DFT results

* Ti2Ge (I4/mcm): PET-OMat-S (machine-learned potential) enthalpy of formation -0.56 eV per atom
* monoclinic La$_{2}$Y$_{2}$PSbBi$_{2}$ (P2/m, No. 10): PET-MAD-S 1.6 (machine-learned potential) bulk elastic modulus 52 GPa
* orthorhombic Al$_{3}$RhIr$_{2}$ (Cmmm, No. 65), (001) in-plane biaxial strain of -2%: TPSS (remark: doubtful: the average over energy may be far from the value at the Fermi level itself, and can even change the other way) near-Fermi-level density of states (DOS, window half-width ≈ 0.2 eV) 0.289 states/eV per atom
* D019 MoRh3 (P63/mmc): DFT-r2SCAN enthalpy of formation -0.26 eV per atom
* tetragonal K$_{3}$H$_{2}$F (I4/mmm, No. 139): RPA@r2SCAN enthalpy of formation -1.17 eV per atom
* tetragonal CrSi$_{2}$ (P4/mmm, No. 123): rVV10 (remark: not the ground state; without LO-TO splitting) maximum zone-center phonon frequency (no LO-TO splitting) 448 cm^-1 [observed: CrSi2 (P6222): highest zone-centre phonon = 456 cm⁻¹ (the highest Raman-active mode, at 295 K, by Raman spectroscopy, on a single crystal)]
* orthorhombic CoCu$_{2}$SiSe$_{4}$ (Fmm2, No. 42): DFT-HSE06 net magnetization 0.00 μ_B/atom
* monoclinic Tl$_{3}$KSr$_{2}$O$_{4}$ (Cm, No. 8): HLE16 electron effective mass 0.72 m_e
* base-centered orthorhombic (BCO) TiNi, (001) in-plane biaxial strain of -1.5%: DFT-HSE06 (remark: without LO-TO splitting) maximum zone-center phonon frequency (no LO-TO splitting) 268 cm^-1
* trigonal In$_{2}$CdPt$_{9}$ (P$\bar{3}$m1, No. 164): DFT (LDA) average volume per atom 15.6 Å3/atom
* tetragonal In$_{4}$AuAg (P4/mmm, No. 123): LAK calculated band-gap energy 0.00 eV
* tetragonal Cu$_{8}$Ag (I4/mmm, No. 139), (001) in-plane biaxial strain of +1.6%: DFT-PBEsol (remark: doubtful) energy relative to the unstrained structure 1.639 meV/atom
* BP (R-3m): GFN1-xTB (tight binding) calculated band-gap energy 1.30 eV [observed: BP (F-43m): band gap = 2.0 eV (298 K)]
* cubic AuNi$_{4}$Hf (F$\bar{4}$3m, No. 216): DFT-HSE06 calculated band-gap energy 0.00 eV
* orthorhombic Mo$_{4}$TaHf (Cmmm, No. 65): DFT-r2SCAN near-Fermi-level density of states (DOS, window half-width ≈ 0.2 eV) 0.498 states/eV per atom, directionally averaged bare plasma frequency 6.327 eV, direction-averaged ρλ 9.155 10⁻¹⁶ Ω m²
* ZnAlAsSe (R3m), -1.5% biaxial strain in the (0001) plane, other dimensions held: DFT-HSE06 calculated minimum direct energy gap 2.547 eV
* LaGaSe2 (Pmn21): DFT-PBEsol transverse sound velocity v$_{t}$ of the polycrystalline aggregate 2.446 km s⁻¹, elastic Debye temperature θ$_{D}$ 280.5 K
* wurtzite ZnO (P6$_{3}$mc, No. 186): MACE-MPA-0 (machine-learned potential) average volume per atom 12.4 Å3/atom [observed: volume = 11.90 Å³/atom (293 K, diffraction)]
* Ga3BP4 (R3m), -1% uniaxial strain along [0001]: DFT-r2SCAN energy relative to the unstrained structure 1.217 meV/atom, longitudinal stress in uniaxial tension (+) or compression (−) -2.154 GPa
* SnPb3SSe3 (Pmm2): PET-OMat-S (machine-learned potential) average volume per atom 29.1 Å3/atom
* orthorhombic Au$_{5}$Ag$_{3}$V$_{2}$ (Amm2, No. 38): DFT-PBEsol (remark: doubtful) average volume per atom 16.2 Å3/atom
* monoclinic YSeO$_{3}$F (P2$_{1}$/m, No. 11): DFT-PBEsol static dielectric constant κ 8.3
* Zr3S5Te (P3m1), +3% uniaxial strain along [11-20]: r2SCAN+SOC calculated band-gap energy 0.00 eV
* trigonal AlGa$_{2}$BP$_{4}$ (P3m1, No. 156), (10$\bar{1}$0) in-plane biaxial strain of +3%: WC average volume per atom 19.1 Å3/atom
* CdThF6 (Fm-3m): DFT-PBEsol hole effective mass m$_{h}$* harmonically averaged over directions 1.020 m_e, Hill-averaged shear modulus G$_{H}$ 19.62 GPa, VRH Young's modulus 53.46 GPa, stiffness matrix element C11 147.7 GPa, stiffness matrix element C12 22.96 GPa
* tetragonal NiCu$_{2}$W (P4/mmm, No. 123), in the WRu$_{2}$Ni lattice: r2SCAN+rVV10 near-Fermi-level density of states (DOS, window half-width ≈ 0.2 eV) 0.662 states/eV per atom, mean carrier speed at the Fermi energy 3.074 10⁵ m/s, spin polarisation near the Fermi level -44.38 %, maximum atom-resolved spin moment 1.115 μ_B
* Bi4Te3O4 (Amm2): DFT-r2SCAN enthalpy of formation -0.75 eV per atom
* trigonal HgPbS$_{2}$ (P3m1, No. 156), in the CdHgS$_{2}$ lattice: PET-OMAD-S (machine-learned potential) (remark: without LO-TO splitting) maximum zone-center phonon frequency (no LO-TO splitting) 315 cm^-1
* tetragonal AlCu$_{2}$Pt (I$\bar{4}$m2, No. 119): DFT-r2SCAN bulk elastic modulus 184 GPa
* orthorhombic PtCa$_{2}$O$_{4}$ (Pbam, No. 55): MACE-MPA-0 (machine-learned potential) lowest zone-center optical phonon frequency (negative if imaginary) 91.56 cm^-1
* cubic Ru$_{3}$TaB (Pm$\bar{3}$m, No. 221): DFT-PBEsol directionally averaged bare plasma frequency 3.920 eV, direction-averaged ρλ 17.48 10⁻¹⁶ Ω m², Poisson's ratio (Voigt–Reuss–Hill average) 0.236, longitudinal acoustic velocity (polycrystalline average) 6.632 km s⁻¹, transverse sound velocity v$_{t}$ of the polycrystalline aggregate 3.900 km s⁻¹, elastic Debye temperature θ$_{D}$ 546.6 K
* monoclinic Sr$_{2}$Ra$_{4}$Se$_{5}$S (C2/m, No. 12): DFT-PBEsol average distance between S and its 6 nearest neighbours 3.230 angstrom, average distance between Se and its 6 nearest neighbours 3.282 angstrom